First-principles data

r²SCAN gives CaRe₂O₈ (#82) (remark: without LO-TO splitting) a top zone-centre optical mode of 994 1/cm.
r²SCAN+rVV10 predicts that Bi₂GeTeSe₃ (#160) (remark: without LO-TO splitting) has a top zone-centre optical mode of 180 1/cm.
r²SCAN+rVV10 predicts that NbO₂Cl (#62) (remark: without LO-TO splitting) has a top zone-centre optical mode of 833 1/cm.
r²SCAN predicts that LiTiPtIn (#216) (remark: without LO-TO splitting) has a top zone-centre optical mode of 387 1/cm.
r²SCAN+rVV10 gives AlSb₂S₄Cl (#12) (remark: without LO-TO splitting) a top zone-centre optical mode of 358 1/cm.
r²SCAN gives Li₆Zr₄S₁₁ (#12) (remark: without LO-TO splitting) a top zone-centre optical mode of 418 1/cm.
r²SCAN+rVV10 gives PdTeIBr (#2) (remark: without LO-TO splitting) a top zone-centre optical mode of 210 1/cm.
r²SCAN gives GaBr₂O₄(ClO₂) (#11) (remark: without LO-TO splitting) a top zone-centre optical mode of 848 1/cm.
As measured, HfO2 (P21/c) has a highest zone-centre phonon of 773 cm⁻¹ (Raman scattering). r²SCAN gives cotunnite HfO2 (Pnma) (remark: without LO-TO splitting) a top zone-centre optical mode of 706 1/cm.
r²SCAN predicts that La₂O₂(CN₂) (#164) (remark: without LO-TO splitting) has a top zone-centre optical mode of 2094 1/cm.
Measurements on CuAlO2 (R-3m) find a highest zone-centre phonon of 773 cm⁻¹ (delafossite 3R, powder, 300 K, Raman spectroscopy). r²SCAN predicts that delafossite CuAlO₂ (#166) (remark: without LO-TO splitting) has a top zone-centre optical mode of 773 1/cm.
r²SCAN gives CsTaB2O6 (Cm) (remark: without LO-TO splitting) a top zone-centre optical mode of 1379 1/cm.
r²SCAN predicts that Ho2ZnTiO6 (Pmc21) (remark: without LO-TO splitting) has a top zone-centre optical mode of 763 1/cm.
r²SCAN+D4 predicts that Li4SeBr2 (R3m) (remark: without LO-TO splitting) has a top zone-centre optical mode of 393 1/cm.
r²SCAN predicts that alpha-Li₃Sb (remark: without LO-TO splitting) has a top zone-centre optical mode of 426 1/cm.
r²SCAN+rVV10 predicts that NaAsS2 (C2/c) (remark: without LO-TO splitting) has a top zone-centre optical mode of 368 1/cm.
r²SCAN+rVV10 predicts that CaPbPoTe (#123) (remark: without LO-TO splitting) has a top zone-centre optical mode of 160 1/cm.
r²SCAN predicts that LiBiS2 (Pnma) (remark: without LO-TO splitting) has a top zone-centre optical mode of 426 1/cm.
r²SCAN gives LiLuO₂ (#141) (remark: without LO-TO splitting) a top zone-centre optical mode of 665 1/cm.
r²SCAN gives KNO2 (Cm) (remark: without LO-TO splitting) a top zone-centre optical mode of 1355 1/cm.
r²SCAN gives LiBO₂ (#29) (remark: without LO-TO splitting) a top zone-centre optical mode of 1510 1/cm.
r²SCAN predicts that Bi₂ZnPdO₆ (#15) (remark: without LO-TO splitting) has a top zone-centre optical mode of 627 1/cm.
r²SCAN predicts that CaSnO₃ (#74) (remark: without LO-TO splitting) has a top zone-centre optical mode of 753 1/cm.
r²SCAN+rVV10 gives Na₇P₅O₁₆ (#1) (remark: without LO-TO splitting) a top zone-centre optical mode of 1284 1/cm.
r²SCAN+D4 gives NbOCl₃ (#113) (remark: without LO-TO splitting) a top zone-centre optical mode of 662 1/cm.
r²SCAN gives Ag₅Cu₃S₄ (#166) (remark: without LO-TO splitting) a top zone-centre optical mode of 394 1/cm.
r²SCAN+rVV10 gives BaCd₂I₆ (#13) (remark: without LO-TO splitting) a top zone-centre optical mode of 174 1/cm.
Measurements on Li2O (Fm-3m) find a highest zone-centre phonon of 520 cm⁻¹ (antifluorite, powder, Raman spectroscopy). GGA-PBEsol gives alpha-Li₂O (remark: without LO-TO splitting) a top zone-centre optical mode of 535 1/cm.
r²SCAN+rVV10 predicts that PbTeO₃ (#11) (remark: without LO-TO splitting) has a top zone-centre optical mode of 729 1/cm.
r²SCAN gives RbBF₄ (#216) (remark: without LO-TO splitting) a top zone-centre optical mode of 1060 1/cm.
r²SCAN+rVV10 gives BiCdO₂I (#36) (remark: without LO-TO splitting) a top zone-centre optical mode of 564 1/cm.
r²SCAN+rVV10 predicts that La₂SnS₄ (#122) (remark: without LO-TO splitting) has a top zone-centre optical mode of 283 1/cm.